Compound; Space group; Case; Theory; Remark; Result; expt.
Sn2Ge3C; P3m1; -; HISS; -; "average DOS within approximately ±0.2 eV of the Fermi level 0.064 states/eV per atom; modulus of rigidity (Hill average) 53.30 GPa; E_VRH 131.6 GPa; elastic modulus C11 152.4 GPa; elastic modulus C12 47.48 GPa; elastic modulus C13 36.36 GPa"; -
AlCuPt2; Pmmm; -; SCAN; -; "average DOS within approximately ±0.2 eV of the Fermi level 0.230 states/eV per atom; total energy with respect to the I4/mmm structure 18.71 meV atom⁻¹"; -
KTlS3; Cmc21; +2.25% shear strain between [001] and [010]; DFT (r2SCAN); -; "strain energy per atom 0.362 meV atom⁻¹; shear stress τ 0.192 GPa"; -
Ag4Pd5; I4/mmm; -; MACE-MPA-0 (machine-learned potential); -; average volume per atom 16.5 Å^3/atom; -
InSr3O; Pm-3m; -2% biaxial strain in the (001) plane; hybrid DFT (HSE06); -; calculated E_gap 0.00 eV; -
ordered HgS0.25Se0.75; Pmmm; -; DFT (r2SCAN); -; average volume per atom 23.0 Å^3/atom; -
LiLa2AuO2Se2; P-4m2; +2.4% biaxial strain in the (001) plane, other dimensions held; MACE-MPA-0 (machine-learned potential); -; "strain energy per atom 12.02 meV atom⁻¹; half-trace of the in-plane stress tensor (compression negative) 3.919 GPa"; -
MoZnO4; P21/c; -1.5% biaxial strain in the (001) plane, other dimensions held; hybrid DFT (HSE06); -; calculated smallest direct gap 5.796 eV; unstrained MoZnO4 (P2/c): band gap = 3.17 eV (powder, diffuse reflectance)
SrPtCuZn; R3m; +1.6% uniaxial strain along [1-100]; DFT (r2SCAN); -; mean ε_trans -0.478 %; -
PbCd5Se4Te2; P3m1; -; DFT (PBEsol); -; average volume per atom 31.7 Å^3/atom; -
pyrochlore-type Sc2Si2O7; -; -; PET-OMAD-S+D3(BJ) (machine-learned potential); without LO-TO splitting; maximum zone-center phonon frequency (no LO-TO splitting) 867 cm^-1; -
ordered AlSI0.25Cl0.25Br0.5; P1; -; mTASK; doubtful; average electron effective mass 0.57 m₀; -
YGe2NbO8; I-4m2; -; DFT (r2SCAN); -; "frequency of the lowest Γ-point optical mode (negative values denote imaginary frequencies) 84.89 cm^-1; average lattice thermal conductivity at 300 K 9.415 W m⁻¹ K⁻¹; in-plane (⊥ c) lattice thermal conductivity at 300 K 8.903 W m⁻¹ K⁻¹; c-axis lattice thermal conductivity at 300 K 10.44 W m⁻¹ K⁻¹; orientation-averaged phonon thermal conductivity at 300 K for isotopically pure material 9.464 W m⁻¹ K⁻¹"; -
KMg4SbBi2; P4/mmm; +2.4% uniaxial strain along [001], other dimensions held; LAK; -; "strain energy per atom 1.952 meV atom⁻¹; uniaxial stress σ (positive in tension) 0.816 GPa"; -
RuZrBr6; P31m; on the lattice of ZrRuI6; rVV10; -; frequency of the lowest Γ-point optical mode (negative values denote imaginary frequencies) 10.75 cm^-1; -
Bi3GaAl2Rb3H3; R3; -; r²SCAN+D3(BJ); doubtful: it includes the strain energy of another functional's geometry; mixing energy relative to RbGaBiH and RbAlBiH in the P3m1 structure 1.871 meV atom⁻¹; -
ramsdellite TiO2; -; on the lattice of ZrO2; DFT (r2SCAN); -; "⟨d_NN⟩ 1.847 Å; mean Ti-site bond distance (CN = 7) 2.168 Å"; -
Ni2LaSi; R-3m; -; HISS; -; average volume per atom 17.2 Å^3/atom; volume = 17.63 Å³/atom (293 K, diffraction)
cubic CdS; F-43m; +2.4% uniaxial strain along [111]; DD-r²SCANH; -; calculated E_gap 2.53 eV; unstrained CdS (cubic, F-43m): band gap = 2.5 eV (298 K)
KPH2; Imm2; -; DFT (PBEsol); -; reciprocal of the direction-averaged inverse hole effective mass 0.623 m₀; -
PtPdRhZr; Pmmm; -; BEEF-vdW; -; B_0 188 GPa; -
ZnTiSc2N; P4/mmm; -; PET-OMat-S (machine-learned potential); -; frequency of the lowest Γ-point optical mode (negative values denote imaginary frequencies) 126.6 cm^-1; -
Mo4Ru3Al; P4/mmm; -; PET-OMAD-S (machine-learned potential); -; E_f -0.01 eV/atom; -
ordered Hf0.5Ti0.5Ir; Imma; -; rMS-RPBEl; -; calculated E_gap 0.00 eV; -